Computed values

According to DFT (PBEsol), AlCuCo [Imma, #74] (at 12 GPa) has a density of states within about 0.2 eV of the Fermi energy of 0.603 states/eV per atom, a DOS spin polarization near EF of -36.86 % and a maximum atom-resolved spin moment of 0.907 μB.
At the LAK level, Zr2CSi [Pmmn, #59] (at 4.5 GPa) shows a density of states within about 0.2 eV of the Fermi energy of 0.205 states/eV per atom.
Experiment gives Pt (Fm-3m) a shear modulus of 61 GPa (fcc, commercial purity), a Young's modulus of 173 GPa (293 K, 99.9% Pt), a C11 of 346.7 GPa (single crystal, 300 K) and a C12 of 245.8 GPa (single crystal, 300 K, inelastic X-ray scattering). According to DFT-LDA, fcc Pt has a density of states within about 0.2 eV of the Fermi energy of 1.744 states/eV per atom, a mean magnitude of the group velocity on the Fermi surface of 4.402 10⁵ m/s, an isotropic shear modulus μ (Hill approximation) of 68.06 GPa, a Hill-averaged Young's modulus of 190.4 GPa, an elastic tensor component C11 of 375.3 GPa and an elastic tensor component C12 of 281.5 GPa.
According to DFT (PBE), AuCu3-type YTl3 [Pm-3m] has a density of states within about 0.2 eV of the Fermi energy of 0.461 states/eV per atom.
According to revPBE, Cd2Pd2Y3Li [R-3m, #166] has a density of states within about 0.2 eV of the Fermi energy of 0.888 states/eV per atom.
According to r2SCAN meta-GGA, orthorhombic CrB (+2% uniaxial strain along [010]) has a density of states within about 0.2 eV of the Fermi energy of 0.615 states/eV per atom, a mean magnitude of the group velocity on the Fermi surface of 3.579 10⁵ m/s, a strain energy of 5.620 meV/atom and a uniaxial stress (+ tensile, − compressive) of 10.55 GPa.
According to PW91, LaTiSr2O6 [Fm-3m, #225] has a density of states within about 0.2 eV of the Fermi energy of 0.767 states/eV per atom.
According to DFT (PBEsol), ZrSi3C3Sn [P3m1] has a density of states within about 0.2 eV of the Fermi energy of 0.294 states/eV per atom.
At the DFT-LDA level, VN [P63/mmc] shows a density of states within about 0.2 eV of the Fermi energy of 0.460 states/eV per atom, a mean magnitude of the group velocity on the Fermi surface of 2.798 10⁵ m/s and an energy relative to the rock-salt phase of -87.82 meV/atom.
According to DFT (PBEsol), WC-type MoP (-0.8% uniaxial strain along [0001]) has a density of states within about 0.2 eV of the Fermi energy of 0.385 states/eV per atom, a mean magnitude of the group velocity on the Fermi surface of 6.321 10⁵ m/s, a strain energy of 1.226 meV/atom and a uniaxial stress (+ tensile, − compressive) of -3.363 GPa.
At the DFT (PBE) level, MnP-type NiGe (-3.6% biaxial strain in the (001) plane) shows a density of states within about 0.2 eV of the Fermi energy of 0.357 states/eV per atom, a strain energy of 23.09 meV/atom and a direction-averaged in-plane stress σip (positive for tension) of -7.204 GPa.
According to r2SCAN meta-GGA, a sheet of TiSnS2Se2 has a density of states within about 0.2 eV of the Fermi energy of 0.119 states/eV per atom.